Formula  Symmetry  System  Theory  Remark  Result  measured
TiFe  Pm-3m  -  r2SCAN+D3  -  spin moment of Ti 0.00 μB; spin moment of Fe 0.00 μB  -
8H hexagonal perovskite LiBa4Ta3O12  -  -  PBE  of the electrons alone, at long wavelengths  refractive index 2.15; birefringence 0.0702  -
tetragonal CsPb2Br5  I4/mcm  -  PBE0  -  bulk modulus 12 GPa  bulk modulus 11.5 GPa (tetragonal layered, high-pressure diffraction)
sillenite Bi12GeO20  -  -  HSE06+D3  -  formation energy -1.26 eV/atom  -
alpha-titanium  -  -  BEEF-vdW  -  lattice constant a 2.934 Å; lattice constant c 4.648 Å  a = 2.95 Å (α, hexagonal)
C15 NbCr2  Fd-3m  -  SCAN  -  elastic constant C33 300 GPa; elastic constant C44 65.4 GPa; elastic constant C66 65.4 GPa  -
cesium chromate (Cs2CrO4)  Pnma  -  rev-vdW-DF2  -  calculated band gap 3.09 eV  -
red bronze KMo3O9  -  -  AM05  -  volume 14.6 Å³/atom  volume 13.59 Å³/atom (diffraction)
cubic perovskite strontium germanate  -  -  PBE+D3  -  elastic constant C33 300 GPa; elastic constant C44 145 GPa; elastic constant C66 145 GPa  -
Co2TiSi  Fm-3m  -  AM05  -  volume 11.4 Å³/atom  -
Sm2Mn3Sb4S12  C2/m  on the r2SCAN structure  PBE0  4f levels left out  calculated band gap 2.30 eV  optical gap 1.5 eV
rock salt chromium nitride  Fm-3m  -  HSE06  -  lattice constant a 4.141 Å  a = 4.15 Å (cubic, 298 K)
cotunnite-type CaH2  Pnma  -  BEEF-vdW  -  lattice constant a 5.967 Å; lattice constant b 3.599 Å; lattice constant c 6.830 Å  a = 5.97, b = 3.602, c = 6.834 Å (150 K, diffraction, on the paper's own axes)
Ag3CuS2  I41/amd  -  r2SCAN  -  cohesive energy 3.19 eV per atom  -
Mo5Ge3  P6_3/mcm  -  r2SCAN+D4  -  volume 15.1 Å³/atom  -
B27 iron monoboride  -  -  BLYP  -  elastic constant C33 432 GPa; elastic constant C44 178 GPa; elastic constant C66 145 GPa  -
rock salt yttrium nitride  Fm-3m  -  PBE  -  lattice constant a 4.907 Å  a = 4.877 Å (diffraction)
titanium aluminum carbide 312 (Ti3AlC2)  P6_3/mmc  -  PBE  -  bulk modulus 158 GPa  bulk modulus 165 GPa (sound velocities)
A15 Mo3Ga  -  -  AM05  -  volume 14.8 Å³/atom  volume 15.05 Å³/atom (2 K, diffraction)
α-chromium  -  -  r2SCAN0  -  Debye temperature 547 K  Debye temperature 630 K (compiled low-temperature limit)
cementite-type Pd3Si  -  -  BLYP  -  volume 15.8 Å³/atom  -
vacancy-ordered double perovskite Rb2TeBr6  Fm-3m  on the r2SCAN+rVV10 structure  CAM-B3LYP  -  calculated least direct gap 5.18 eV  -
cubic strontium fluoride  -  on the r2SCAN structure  r2SCANh  -  calculated least direct gap 8.71 eV  -
zinc selenite (ZnSeO3)  Pbca  -  revPBE  it relaxed far from the starting structure  formation energy -0.95 eV/atom  ZnSeO3 (phase not stated): formation enthalpy -155.9 kcal/mol (298 K)
pyrochlore yttrium dititanate  -  -  r2SCAN+rVV10  -  volume 11.6 Å³/atom  volume 11.70 Å³/atom (293 K, diffraction)
FeSiO3  Pbca  -  PBE+U  -  elastic constant C33 108 GPa; elastic constant C44 37.8 GPa; elastic constant C66 49.2 GPa  -
gadolinium orthoferrite (GdFeO3)  -  -  LAK  without LO-TO splitting  highest zone-center phonon 630 cm-1  highest zone-centre phonon 640.5 cm⁻¹ (powder, 80 K, Raman)
uranium dioxide (UO2)  Fm-3m  -  revTPSS  -  bulk modulus 206 GPa  bulk modulus 204 GPa (fluorite, ceramic, 300 K, corrected to full density, sound speeds)
thenardite-type cadmium orthosilicate  -  -  SCAN  -  bulk modulus 130 GPa  bulk modulus 119.5 GPa (by diffraction, on a single crystal)
AlB2-type MnB2  P6/mmm  -  MS2  -  spin moment of Mn 2.60 μB  ordered moment 2.6 μB (powder, for Mn, neutron diffraction)
Nb3Se5Cl7  P2_1/m  -  LAK  -  lattice constant a 7.958 Å; lattice constant b 12.873 Å; lattice constant c 8.157 Å; cell angle β 106.71 degrees  -
rutile-type manganese(II) fluoride  -  -  r2SCANh  -  lattice constant a 4.862 Å; lattice constant c 3.293 Å  a = 4.873, c = 3.31 Å (rutile)